First-principles data

Calculations on BaO2STi (space group Pm) (-0.8% strain applied along the [010] axis) with HSE yield a computed band gap of 2.8 eV. Calculations on bismuth iron oxide (BiFeO3) (space group R3m) with HSE yield a computed band gap of 3.6 eV. Calculations on BiCa2NbO6 (space group Amm2) with GGA-PBEsol yield a formation energy of -2.4 eV atom⁻¹. With r²SCAN, we obtain for SnGeSi6 (space group P-42m) a lowest zone-center optical phonon frequency (negative if imaginary) of 89.76 cm-1. With LDA, we obtain for BrClTi (space group Fddd) (remark: doubtful) a reciprocal of the direction-averaged inverse hole effective mass of 3.134 m₀. With GW (G0W0 from PBEsol), we obtain for MoS2Se2W (space group Cm) (+3.6% strain applied along the [001] axis) a computed smallest direct gap of 1.771 eV. As measured, MoS2Se2W (alloy, P63/mmc) has an optical gap of 1.74 eV (nanostructure, UV-Vis absorbance). With PET-OMAD-S (machine-learned potential), we obtain for Ag2Cu3Pt (space group Cm) a formation energy of 0.0 eV atom⁻¹. Calculations on InGa2AlTe4 (space group P3m1) with PBE+D3(BJ) (remark: doubtful: the gap is so narrow that the bands may be inverted) yield a reciprocal of the direction-averaged inverse hole effective mass of 0.191 m₀. Calculations on tiemannite (mercury(II) selenide) (under biaxial strain of +1.2% in the (001) plane) with r²SCAN yield an E_strained − E_unstrained of 0.818 meV/atom and a mean in-plane stress σ∥ (positive = tensile) of 0.395 GPa. Calculations on B4N3P (space group P-43m) with r2SCAN+D3(BJ) yield an atomic volume of 7 Å³/atom. Calculations on cubic perovskite lead metastannate (space group Pm-3m) with GW (G0W0 from PBE) yield a computed smallest direct gap of 3.915 eV. As measured, PbSnO3 (Fd-3m) has a band gap of 2.8 eV (powder, UV-vis diffuse reflectance). With PET-OMat-S (machine-learned potential), we obtain for BaCaO6Zr2 (space group Imm2) an atomic volume of 14 Å³/atom.